Simulation summary

## AuTa (Cmcm), in the TaPt lattice
HSE12s results
density of states within about 0.2 eV of the Fermi level: 0.764 states/eV per atom
mean Fermi velocity: 4.059 10⁵ m/s

## CuSnY (P6₃mc), in the ZrCuSn lattice
r2SCAN-L results
density of states within about 0.2 eV of the Fermi level: 0.187 states/eV per atom

## Zr2TaN3 (Immm)
r2SCAN results
density of states within about 0.2 eV of the Fermi level: 0.342 states/eV per atom
Drude plasma energy (mean over directions): 8.643 eV
resistivity times mean free path, ρλ (mean over directions): 6.461 10⁻¹⁶ Ω m²

## AgAu₂Ga (P4/mmm), in the Pd₂AgGa lattice
SCAN+rVV10 results
density of states within about 0.2 eV of the Fermi level: 0.232 states/eV per atom
mean Fermi velocity: 11.43 10⁵ m/s

## AlRu₃Ti₂ (P4/mmm), +3.6% (001) biaxial strain
MS-B86bl results
density of states within about 0.2 eV of the Fermi level: 0.473 states/eV per atom
energy relative to the unstrained cell: 47.27 meV/atom
mean in-plane stress, positive in tension: 15.39 GPa

## CuInPtSc (F4̄3m)
optB88-vdW results
density of states within about 0.2 eV of the Fermi level: 0.547 states/eV per atom
mean Fermi velocity: 5.489 10⁵ m/s

## Ni₃Sc₂Y (P4/mmm), in the YSc₂Pd₃ lattice
r2SCAN results
density of states within about 0.2 eV of the Fermi level: 0.735 states/eV per atom
Drude plasma energy (mean over directions): 5.280 eV
Drude plasma energy (in the basal plane): 5.455 eV
Drude plasma energy (along c): 4.911 eV
resistivity times mean free path, ρλ (mean over directions): 9.323 10⁻¹⁶ Ω m²
resistivity times mean free path, ρλ (in the basal plane): 9.120 10⁻¹⁶ Ω m²

## La₄S₂SeSi (P2/m), in the Y₄SiSeS₂ lattice
rSCAN results
density of states within about 0.2 eV of the Fermi level: 0.349 states/eV per atom

## MoNi (P21/m)
r2SCAN results
density of states within about 0.2 eV of the Fermi level: 0.869 states/eV per atom
shear modulus (Hill average): 91.25 GPa
Young's modulus (Hill average): 244.8 GPa
Poisson's ratio (Hill average): 0.342
longitudinal speed of sound in a polycrystal: 6.169 km/s
transverse speed of sound in a polycrystal: 3.026 km/s

## HfSn2Te6 (P-3m1)
vdW-DF3-opt2 results
density of states within about 0.2 eV of the Fermi level: 0.465 states/eV per atom

## Ni₂W₃ (C2/m)
PBEsol results
density of states within about 0.2 eV of the Fermi level: 0.508 states/eV per atom
shear modulus (Hill average): 112.3 GPa
Young's modulus (Hill average): 298.4 GPa
Poisson's ratio (Hill average): 0.329
longitudinal speed of sound in a polycrystal: 5.178 km/s
transverse speed of sound in a polycrystal: 2.615 km/s

## GePb₄Sn₃ (P4̄3m)
mBEEF results
density of states within about 0.2 eV of the Fermi level: 0.165 states/eV per atom

## Ga₂LaPd₂Sc (P3̄m1)
PBEsol results
density of states within about 0.2 eV of the Fermi level: 0.663 states/eV per atom
shear modulus (Hill average): 20.39 GPa
Young's modulus (Hill average): 57.10 GPa
elastic constant C11: 182.0 GPa
elastic constant C12: 101.3 GPa
elastic constant C13: 59.27 GPa

## LaMg₄Zn (P4/mmm)
r2SCAN-L results
remark: doubtful
density of states within about 0.2 eV of the Fermi level: 0.465 states/eV per atom

## NbS₄Te₂W₂ (Cm), under 4.5 GPa pressure
r2SCAN+rVV10 results
density of states within about 0.2 eV of the Fermi level: 0.380 states/eV per atom

## AuCu₂La (R3m)
LDA results
density of states within about 0.2 eV of the Fermi level: 0.626 states/eV per atom
mean Fermi velocity: 4.414 10⁵ m/s

## HfYZr₂ (P4/mmm)
mBEEF results
density of states within about 0.2 eV of the Fermi level: 1.585 states/eV per atom
mean Fermi velocity: 3.365 10⁵ m/s

## Au₃GaMg₄ (P4/mmm)
r2SCAN+SOC results
density of states within about 0.2 eV of the Fermi level: 0.275 states/eV per atom

## WInO4 (Cmmm), +3% biaxial strain in the (001) plane, other dimensions held
LDA results
density of states within about 0.2 eV of the Fermi level: 0.228 states/eV per atom
energy relative to the unstrained cell: 28.20 meV/atom
mean in-plane stress, positive in tension: 12.23 GPa

## gamma′-AlNi₃, +2.4% (110) biaxial strain
PBEsol results
density of states within about 0.2 eV of the Fermi level: 0.922 states/eV per atom
mean Fermi velocity: 2.334 10⁵ m/s
spin polarisation near the Fermi level: -40.68 %
largest spin moment on one atom: 0.261 μB
energy relative to the unstrained cell: 15.32 meV/atom
mean in-plane stress, positive in tension: 9.043 GPa
experiment: unstrained AlNi3 (cubic Cu3Au type (L1_2), Pm-3m): ordered moment = 0.075 μB (for Ni, magnetisation)

## antiperovskite Mn3ZnN (Pm-3m)
LDA results
density of states within about 0.2 eV of the Fermi level: 0.965 states/eV per atom
spin polarisation near the Fermi level: -3.02 %
largest spin moment on one atom: 1.036 μB
experiment: ordered moment = 0.617 μB (cubic, for Mn, 4.2 K, Mn I site)

## CNV₂W₂ (I4̄m2), in the Ti₂W₂CN lattice
PBEsol results
density of states within about 0.2 eV of the Fermi level: 0.700 states/eV per atom
Drude plasma energy (mean over directions): 3.749 eV
Drude plasma energy (in the basal plane): 3.867 eV
Drude plasma energy (along c): 3.501 eV
resistivity times mean free path, ρλ (mean over directions): 11.10 10⁻¹⁶ Ω m²
resistivity times mean free path, ρλ (in the basal plane): 10.79 10⁻¹⁶ Ω m²

## Cu₂GePY (I4mm)
AM05 results
density of states within about 0.2 eV of the Fermi level: 0.449 states/eV per atom

## PdAg7 (Fm-3m)
optB86b-vdW results
density of states within about 0.2 eV of the Fermi level: 0.243 states/eV per atom

## Ir₂Si₂Sm (I4/mmm)
r2SCAN results
density of states within about 0.2 eV of the Fermi level: 1.072 states/eV per atom
spin polarisation near the Fermi level: 71.40 %
largest spin moment on one atom: 5.535 μB

## AuCMo₂ (R3̄m)
r2SCAN results
density of states within about 0.2 eV of the Fermi level: 0.608 states/eV per atom
mean Fermi velocity: 4.219 10⁵ m/s
Drude plasma energy (mean over directions): 4.815 eV
Drude plasma energy (in the basal plane): 4.691 eV
Drude plasma energy (along c): 5.054 eV
resistivity times mean free path, ρλ (mean over directions): 9.951 10⁻¹⁶ Ω m²

## Cu₂GeSSe₂ (Imm2)
TASK results
density of states within about 0.2 eV of the Fermi level: 0.134 states/eV per atom

## NiSi (Pmmn), +1.5% shear strain between [010] and [100]
r2SCAN results
density of states within about 0.2 eV of the Fermi level: 0.258 states/eV per atom
mean Fermi velocity: 5.988 10⁵ m/s
energy relative to the unstrained cell: 0.990 meV/atom
shear stress: 1.887 GPa

## CoTe (P6₃/mmc), in the CrTe lattice
PBEsol results
density of states within about 0.2 eV of the Fermi level: 1.173 states/eV per atom
mean Fermi velocity: 2.636 10⁵ m/s
spin polarisation near the Fermi level: -38.45 %
largest spin moment on one atom: 0.884 μB

## CoInPt₂ (P4/mmm)
MS1 results
density of states within about 0.2 eV of the Fermi level: 0.428 states/eV per atom
mean Fermi velocity: 4.206 10⁵ m/s
spin polarisation near the Fermi level: -46.15 %
largest spin moment on one atom: 1.914 μB

## Cd2Y (Fd-3m), on the lattice of Mg2Y
HSE06 results
density of states within about 0.2 eV of the Fermi level: 0.651 states/eV per atom

## α′-Ag₃In (Pm3̄m), +0.5% [111] uniaxial strain
HSE06 results
density of states within about 0.2 eV of the Fermi level: 0.245 states/eV per atom
mean Fermi velocity: 14.22 10⁵ m/s